| crystal | space group | system | method | remark | result | observed |
|---|---|---|---|---|---|---|
| LiAgTa₂O₆ | #146 | neutral V_Ag defect, simulation box of 40 atoms | LDA | - | total magnetization of the cell 1 μ_B; maximum local spin moment 0.146 μ_B | - |
| (110) beta-dimagnesium silicide surface | - | d_slab = 4.5 Å | PBE | doubtful: it includes the strain energy of another functional's geometry | surface formation energy 0.7 J/m² | - |
| (100) Na₂Au surface | #140 | d_slab = 11.1 Å | LDA | doubtful: it includes the strain energy of another functional's geometry | surface formation energy 0.5 J/m² | - |
| MnZnF₄ | #65 | neutral V_F defect (next to 2 Mn and 1 Zn), simulation box of 24 atoms | PBE | - | average outward relaxation of the first-neighbor shell around the defect -0.400 Å; max. displacement of host atoms 0.876 Å | - |
| ordered PbMo₀.₅W₀.₅O₄ | #82 | - | LDA | - | highest Γ-point phonon frequency of the simulation cell 909.8 cm^-1 | - |
| (112̄0) Li₂TaSbO₆ surface | #148 | d_slab = 5.2 Å | PBE | - | mean nearest-neighbour (NN) spacing 1.923 Å; film thickness t from the outermost nuclear positions 4.822 Å; shortest interatomic distance 1.803 Å | - |
| (112̄0) ordered Mg₀.₅Zn₀.₅O surface | #166 | d_slab = 7.5 Å | HSE06@PBE | - | computed energy gap 2.6 eV | Mg0.5Zn0.5O (alloy, P63mc): band gap 4.5 eV (film) |
| Sr₃CaHF₇ | #38 | - | PBEsol | - | cell length a 4.029 Å; b 8.024 Å; length of lattice vector c 11.38 Å | - |
| ordered InP₀.₂₅As₀.₇₅ | #38 | - | PW91 | - | mean atomic volume 29 A^3/atom | - |
| (100) ordered InAs₀.₅Sb₀.₅ surface | #31 | d_slab = 4.5 Å | PBE | - | CBM depth below vacuum 3.7 eV | - |
| (001) ordered Ge₀.₅Si₀.₅O₂ surface | #4 | d_slab = 14.1 Å | PBE | - | VBM depth below vacuum 8.1 eV | - |
| ordered LiGeTa₀.₂₅Nb₀.₇₅O₅ | #6 | - | SevenNet-l3i5 (machine-learned potential) | - | VRH shear modulus G 43.81 GPa; VRH Young's modulus 113.6 GPa; highest Γ-point phonon frequency of the simulation cell 907.3 cm^-1; E_mix (ref. LiGeNbO₅ and LiGeTaO₅, both Pnma) 0.588 meV atom⁻¹ | - |
| BiSb3S3Te3 | Cm | - | LDA | - | harmonic mean of the directional hole effective masses 0.430 m_e | - |
| (001) MgCuAs surface | #129 | d_slab = 12.6 Å | RPBE | doubtful: it includes the strain energy of another functional's geometry | surface formation energy 0.5 J/m² | - |
| AgInBi | Imm2 | (010) surface, 4.2 Å film | r²SCAN | - | N(E) within ~0.2 eV of E_F 0.733 states/eV per atom | - |
| fluorite-type strontium difluoride | - | - | PBE | - | cell length a 5.863 Å; mass density 4.141 g/cm³; mean nearest-neighbour (NN) spacing 2.539 Å; shortest interatomic distance 2.539 Å | a = 5.8 Å (fluorite type), density 4.24 g/cm³ (fluorite) |